MnVCo6Ga4 [C2/m] by MACE-MPA-0 (machine-learned potential) => formation energy -0.25 eV/atom
orthorhombic ordered Zn₀.₂₅Mg₀.₇₅Se₀.₂₅Te₀.₇₅ [#25] by r2SCAN+rVV10 => hole mass (harmonic mean over directions) 0.698 m_e
orthorhombic Al₂In₂NP₃ [#25], +3% strain along [010], no Poisson relaxation by PET-OMAD-S (machine-learned potential) => lowest optical phonon at the zone centre (negative if imaginary) 67.15 cm⁻¹
fluorite cadmium difluoride [#225] by DFT (PBEsol) => shear modulus (Hill average) 31.32 GPa, Young's modulus (Hill average) 85.71 GPa, elastic constant C11 181.5 GPa, elastic constant C12 71.99 GPa, elastic constant C44 21.16 GPa [experiment: shear modulus = 33 GPa, C11 = 186 GPa (fluorite, single crystal, 300 K, ultrasonic), C12 = 66.7 GPa, C44 = 22 GPa (fluorite, single crystal, 295 K)]
tetragonal BrK₂NaO [#123] by HSE06 hybrid DFT => calculated smallest direct gap 2.486 eV
tetragonal MoNbRu₄Ti₂ [#123] by HSE06 hybrid DFT => density of states within about 0.2 eV of the Fermi level 0.706 states/eV per atom
chalcopyrite zinc germanium diphosphide by PBE0 => calculated band gap 2.58 eV [experiment: band gap = 2.2 eV (chalcopyrite, 298 K)]
monoclinic Ag₂GeIn₂O₆ [#12] by DFT (PBEsol) => electron effective mass 0.40 m_e
tetragonal Li₂Pd₃Zn [#123] by r2SCAN+SOC => density of states within about 0.2 eV of the Fermi level 0.186 states/eV per atom
rhombohedral CaH₂Pd [#166] by PBEsol on HSE06 bands + spin-orbit coupling (remark: doubtful) => electron mobility at 300 K (mean over directions) 185.6 cm²/(V s), electron mobility at 300 K (in the basal plane) 252.7 cm²/(V s), electron mobility at 300 K (along c) 51.44 cm²/(V s)
VMn2 [C2/m] by DFT (PBEsol) => volume 11.1 Å³/atom
yellow mercury diiodide [#36], at 0.5 GPa by rVV10 (remark: without LO-TO splitting) => highest zone-center phonon 173 cm-1 [experiment: HgI2 (red, P42/nmc) at ambient pressure: highest zone-centre phonon = 144 cm⁻¹ (single crystal, B1g mode; some weaker modes not observed, Raman)]
tetragonal IrMoSr [#129] by PET-OMAD-S (machine-learned potential) => shear modulus (Hill average) 32.69 GPa, Young's modulus (Hill average) 85.79 GPa, elastic constant C11 177.9 GPa, elastic constant C12 82.89 GPa, elastic constant C13 49.99 GPa, elastic constant C33 67.63 GPa
tetragonal AuMoNiTi [#99] by HSE06 hybrid DFT => density of states within about 0.2 eV of the Fermi level 1.015 states/eV per atom, mean Fermi velocity 2.107 10⁵ m/s
rhombohedral In₂SY₂ [#166] by r2SCAN+D3(BJ) => volume 26.1 Å³/atom
cubic InLi₂Pt [#216] by r2SCAN meta-GGA => density 8.485 g/cm³, mean distance to the nearest neighbour 2.740 Å, lattice constant a 6.329 Å, mean distance from the Pt site to its 8 nearest neighbours 2.740 Å